Calculated properties

Compound & Space group & Case & observed & Method & Remark & Result \\
\hline
RhCo & P3m1 & +1.2% biaxial strain in the (0001) plane & - & DFT (PBEsol) & - & cell length a 2.634 Å; length of lattice vector c 8.208 Å; volumetric mass density 10.90 g/cc; nearest-neighbor distance averaged over all atoms 2.484 Å; shortest Co nearest-neighbour distance 2.409 Å; largest Co–ligand distance in the first coordination shell 2.634 Å \\
alpha-tin & Fd-3m & - & volume = 34.19 Å³/atom (diffraction) & GFN1-xTB (tight binding) & - & cell volume per atom 34.4 Å^3/atom \\
PS2SbTa2 & Cm & - & - & AM05 & - & electronic density of states near the Fermi level (within about 0.2 eV) 0.370 states/eV per atom; polycrystalline shear modulus in the Voigt-Reuss-Hill approximation 40.80 GPa; VRH Young's modulus 106.2 GPa; Voigt-Reuss-Hill Poisson ratio ν_VRH 0.301; polycrystalline longitudinal elastic wave velocity vl 4.085 km s⁻¹; speed of sound (shear waves, polycrystal) 2.178 km s⁻¹ \\
fluorite-type Al2Cu & Fm-3m & +1.5% biaxial strain in the (001) plane & - & DFT (PBE) & - & electronic density of states near the Fermi level (within about 0.2 eV) 0.292 states/eV per atom; mean magnitude of the group velocity on the Fermi surface 11.13 10⁵ m/s; energy relative to the unstrained structure 3.036 meV atom⁻¹; average in-plane stress (σxx + σyy)/2 (tensile > 0) 2.312 GPa \\
Mg3ZnO4 & Pm-3m & -1% biaxial strain in the (001) plane & - & PET-OMat-S (machine-learned potential) & - & lowest Γ-point phonon frequency excluding acoustic modes (imaginary reported as negative) 174.2 1/cm \\
GeSiO4 & P1 & P1 order with 50% unlike pairs & - & vdW-DF-C09 & doubtful: it includes the strain energy of another functional's geometry & formation energy from the elements -2.11 eV per atom \\
tetrataenite (FeNi) & - & - & Fe0.5Ni0.5 (alloy, Fm-3m): ordered moment = 2.54 μB (single crystal, for Fe, 300 K, disordered, neutron scattering) & DFT (PBE) & - & electronic density of states near the Fermi level (within about 0.2 eV) 0.638 states/eV per atom; mean magnitude of the group velocity on the Fermi surface 4.650 10⁵ m/s; degree of spin polarisation around EF -43.87 %; largest local magnetic moment (spin contribution) 2.647 μ_B; energy relative to the CsCl-type phase -146.0 meV atom⁻¹ \\
BiFeLa2O6 & P-6m2 & - & - & DFT (PBE) & - & net spin moment 0.42 μB per atom \\
CN2Ta3 & Amm2 & biaxially strained by +1.5% in the (010) plane, cell otherwise fixed & - & DFT (PBEsol) & - & energy relative to the unstrained structure 11.59 meV atom⁻¹; average in-plane stress (σxx + σyy)/2 (tensile > 0) 10.56 GPa \\
CNNb2 & P4/mmm & - & - & PET-OMat-S (machine-learned potential) & - & cell volume per atom 11.2 Å^3/atom \\
fluorite-type PtSn2 & Fm-3m & - & - & DFT (PBE) & - & formation energy from the elements -0.44 eV per atom \\
CsSrBr3 (cesium strontium bromide) & P1 & P = 2 GPa & - & DFT (PBE) & - & cell length a 5.838 Å; b 5.838 Å; length of lattice vector c 5.838 Å; volumetric mass density 3.841 g/cc; nearest-neighbor distance averaged over all atoms 3.156 Å; shortest Sr nearest-neighbour distance 2.918 Å \\
Cd3Hg3Mg2S8 & P222 & - & - & PET-OMAD-S+D3(BJ) (machine-learned potential) & - & formation energy from the elements -0.71 eV per atom \\
perovskite potassium nickel trifluoride & - & -0.75% (001) biaxial strain & - & PBEsol+U & not the ground state & lowest Γ-point phonon frequency excluding acoustic modes (imaginary reported as negative) 132.8 1/cm \\
Ge2O8SnZr & Cmmm & - & - & DFT (PBE) & - & calculated energy band gap 1.85 eV \\
In2SSe & R3m & uniaxial strain ∥ [0001]: +1.5% & - & PET-OMat-S+D3(BJ) (machine-learned potential) & without LO-TO splitting & top zone-centre optical mode 263 1/cm \\
InP (indium phosphide) & - & -3% strain along the [110] axis, no transverse cell relaxation & unstrained InP (F-43m): band gap = 1.34 eV (298 K) & hybrid DFT (HSE06) & - & calculated smallest valence-to-conduction band gap at the same k-point 1.258 eV \\
Cs4PtNiH4 & P4/mmm & - & - & DFT (PBEsol) & - & volumetric mass density 5.377 g/cc; nearest-neighbor distance averaged over all atoms 2.191 Å; cell length a 4.329 Å; length of lattice vector c 13.01 Å; average Cs-site bond length (first coordination sphere) 3.232 Å \\
GeSi5 & P3m1 & uniaxial strain ∥ [0001]: +1% & - & Tersoff (force field) & - & cell volume per atom 20.6 Å^3/atom \\
CrVO4 (chromium vanadate) & Cmmm & - & CrVO4 (Cmcm): volume = 11.38 Å³/atom (diffraction) & DFT (PBEsol) & - & cell volume per atom 9.5 Å^3/atom \\
CaO6SrZr2 & P4/mmm & - & - & DFT (PBE) & - & volumetric mass density 4.704 g/cc; nearest-neighbor distance averaged over all atoms 2.243 Å; cell length a 4.154 Å; length of lattice vector c 8.307 Å; average Zr-site bond length (6 nearest neighbors) 2.077 Å \\
Na4SSe & P4/mmm & +1% (001) biaxial strain & - & PET-MAD-S 1.6 (machine-learned potential) & - & lowest Γ-point phonon frequency excluding acoustic modes (imaginary reported as negative) 115.1 1/cm \\
CuSe6Sr2W & Fm-3m & - & - & DFT (PBE) & - & electronic density of states near the Fermi level (within about 0.2 eV) 0.631 states/eV per atom \\
HfZr2N3 & C2/m & C2/m order & - & DFT (PBEsol) & - & cell volume per atom 11.7 Å^3/atom \\